## CaLaAgSe3 (No. 11)
r²SCAN results
calculated band gap: 1.20 eV

## CdZnGe2As4 (No. 82), uniaxial strain ∥ [001]: -0.8%
HSE results
calculated band gap: 0.71 eV

## Mn2Ga5 (No. 127), (001) biaxial strain, ε = -4.5%
GGA-PBEsol results
volume: 13.2 Å³ per atom
lab value: unstrained Mn2Ga5 (P4/mbm): volume 15.19 Å³/atom (293 K, diffraction)

## TaCo2Ni (No. 119), +4.5% [100]/[001] shear strain
PBEsol+DMFT results
calculated band gap: 0.00 eV

## Ni4CuSn2Sb (I4/mmm)
r²SCAN results
density of states within about 0.2 eV of the Fermi level: 0.614 states/eV per atom

## LiMgPt3Si (No. 160)
v2-sregTM results
density of states within about 0.2 eV of the Fermi level: 0.318 states/eV per atom

## D019 WIr3, +1.6% biaxial (11-20) strain at constant perpendicular cell length
MACE-MPA-0 (machine-learned potential) results
energy relative to the unstrained cell: 22.31 meV/atom
mean in-plane stress, positive in tension: 14.47 GPa

## Ni2P (No. 140)
r²SCAN results
remark: doubtful
lattice constant c: 5.440 Å

## C4N5S3 (P-1), at 3 GPa
DFT-LDA results
volume: 11.0 Å³ per atom
lab value: C4N5S3 (P-1) at ambient pressure: volume 14.26 Å³/atom (293 K, diffraction)

## ScAuAl (No. 189), keeping the ScAuIn lattice
r²SCAN results
calculated band gap: 0.00 eV

## Hg3S2Se (No. 186)
PET-OMat-S (machine-learned potential) results
lowest optical phonon at the zone centre (negative if imaginary): 16.93 cm⁻¹

## hcp Cd, 3 GPa
rSCAN results
density of states within about 0.2 eV of the Fermi level: 0.246 states/eV per atom

## La2Sn2O7 (Fd-3m), -1.5% uniaxial strain along [110]
HSE results
volume: 13.8 Å³ per atom

## LiFeI4 (No. 10), ferromagnetic (001) planes stacked antiferromagnetically
rev-vdW-DF2 results
remark: doubtful: a label or description may not fit the structure that was computed
largest spin moment on one atom: 3.396 μB
energy relative to the ferromagnetic start: -20.08 meV per Fe atom

## Be3CdZn3S7 (No. 160)
BEEF-vdW results
remark: doubtful: it includes the strain energy of another functional's geometry
formation energy: -0.86 eV per atom

## Mg4ZnS5 (R3m), +0.75% uniaxial strain along [11-20]
DFT-LDA results
hole mass (harmonic mean over directions): 0.666 m_e

## InGa6N7 (No. 160)
MACE-MPA-0 (machine-learned potential) results
lowest optical phonon at the zone centre (negative if imaginary): 53.85 cm⁻¹

## HfMoWN3 (No. 44)
r²SCAN results
volume: 11.2 Å³ per atom

## InGa6As6Sb (No. 160)
HSE results
calculated smallest direct gap: 0.345 eV

## SrPdPt2O6 (No. 65)
GGA-PBEsol results
bulk modulus: 193 GPa

## InGa3N3Sb (No. 8), (001) biaxial strain, ε = +2.4%
AM05 results
remark: doubtful
density of states within about 0.2 eV of the Fermi level: 0.146 states/eV per atom
energy relative to the unstrained cell: 5.268 meV/atom

## SnSc2Se2Te2 (No. 5), ordered, space group Imm2
HSE results
volume: 28.2 Å³ per atom

## alpha-Fe2O3 (R-3c)
r²SCAN results
calculated band gap: 0.29 eV
lab value: band gap 2.2 eV (α, pure)

## LuAuPd4 (F-43m)
GGA-PBEsol results
bulk modulus: 165 GPa

## CoNi2Si4 (R-3m)
r²SCAN results
formation energy: -0.31 eV per atom

## TaPt2Pd (Pmmn), +0.8% biaxial strain in the (001) plane
MS-B86bl results
density of states within about 0.2 eV of the Fermi level: 0.450 states/eV per atom

## Ga2B3N3P2 (I-4m2), at 3 GPa
r²SCAN results
remark: doubtful: it relaxed to a cell whose proportions differ from the given one's by over 8%
volume: 10.1 Å³ per atom

## NaLiBeGeSe4 (No. 82), uniaxial strain ∥ [001]: +1%
SCAN0 results
calculated smallest direct gap: 4.324 eV

## CuC2N3 (No. 62)
r²SCAN results
remark: doubtful
formation energy: 0.28 eV per atom

## GeBr4 (No. 15)
r2SCAN+D3(BJ) results
mean electron effective mass: 1.00 electron masses

## Ca2ZrO4 (No. 139)
r²SCAN results
hole mass (harmonic mean over directions): 1.415 m_e

## CsVCl6 (No. 216)
LDA+SOC results
formation energy: -1.48 eV per atom